Y-Mg-Ir compound Y3MgIr2 in #123 by r²SCAN => volume per atom 22.5 Å³ per atom
BaRuO5 (barium ruthenium oxide) in #167 by r²SCAN => average atomic basin volume of barium from Bader analysis 23.7 Å³, average atomic basin volume of ruthenium from Bader analysis 10.0 Å³, average atomic basin volume of oxygen from Bader analysis 15.9 Å³
CuPtWO6 (copper platinum tungsten oxide) in #7 by r2SCAN+U => formation energy from the elements -1.33 eV/atom
Cu-Au-Ga compound Cu4AuGa2 in #71 by r²SCAN => formation energy from the elements -0.09 eV/atom
C14H9Cu2N5S2 in P-1 by HSE06 => computed smallest direct band-gap energy E_g,dir 2.27 eV, computed band gap in the presence of spin-orbit coupling 2.20 eV
CuFe2H2As2O10 in P-1 by r2SCAN+U => formation energy from the elements -1.33 eV/atom
La2PdAu3As4 (lanthanum palladium gold arsenide) in #115 by r²SCAN => mean atoms-in-molecules (AIM) charge on La 1.70 e, mean atoms-in-molecules (AIM) charge on Pd -0.39 e, mean atoms-in-molecules (AIM) charge on Au -0.60 e, mean atoms-in-molecules (AIM) charge on As -0.30 e
Sr2HgO2At2 in #12 by r2SCAN+rVV10 => electric field gradient V_zz at Sr -6.96 ×10²¹ V/m², EFG asymmetry parameter η at the Sr site 0.92, absolute value of eQV_zz/h at the strontium nucleus 51.3 MHz, frequency of the uppermost Sr NQR line 7.94 MHz, electric field gradient V_zz at O 12.4 ×10²¹ V/m², EFG asymmetry parameter η at the O site 0.02
AcNpO4 (actinium neptunium oxide) in #15 by r2SCAN+U => magnetic moment 0.33 μB/atom
NbSeCl3 in P2/c by r2SCAN+rVV10 => electric field gradient V_zz at Nb -13.6 ×10²¹ V/m², EFG asymmetry parameter η at the Nb site 0.23, absolute value of eQV_zz/h at the niobium nucleus 105 MHz, frequency of the uppermost Nb NQR line 17.5 MHz, electric field gradient V_zz at Se 39.4 ×10²¹ V/m², EFG asymmetry parameter η at the Se site 0.24
6H-PbI2 by r2SCAN+rVV10 => volume per atom 42.4 Å³ per atom; vs observed: volume 41.84 Å³/atom (diffraction)
NaSr2CmTi4O12 in #111 by r²SCAN => volume per atom 11.6 Å³ per atom